Simulation summary

crystal	symmetry	theory	remark	result	experimental value
LaMnRuP2	I-4m2	HSE06	-	volume 16.4 Å³/atom	-
SrSi<sub>2</sub> (strontium silicide)	P6<sub>3</sub>/mmc	HSE06	doubtful: it includes the strain energy of another functional's geometry	energy of formation -0.33 eV/atom	SrSi2 (I41/amd): formation enthalpy -120.9 kJ/mol (298 K, Knudsen effusion mass spectrometry and weight loss)
FeCu<sub>4</sub>S<sub>4</sub> (iron copper sulfide)	I-42m	PET-OMat-S (machine-learned potential)	-	volume 16.7 Å³/atom	-
La2AuZn3	Pmm2	HSE03	-	calculated band gap 0.00 eV	-